{"compound": "monoclinic CsBiSiS4", "space_group": "P2_1/c, No. 14", "method": "r²SCAN+rVV10", "volume [Å³ per atom]": 27.9, "observed": "volume = 27.98 Å³/atom (153 K, diffraction)"}
{"compound": "Nb2BSb", "space_group": "P63/mmc", "method": "DFT (r2SCAN)", "volume [Å³ per atom]": 16.5}
{"compound": "monoclinic C4H9CdCl3N2O", "space_group": "P2_1/c, No. 14", "method": "r²SCAN+rVV10", "volume [Å³ per atom]": 11.9, "observed": "volume = 12.58 Å³/atom (293 K, diffraction)"}
{"compound": "monoclinic sodium mercury manganese chloride (NaHgMnCl6)", "space_group": "C2/c, No. 15", "method": "r²SCAN+U+rVV10", "volume [Å³ per atom]": 24.3}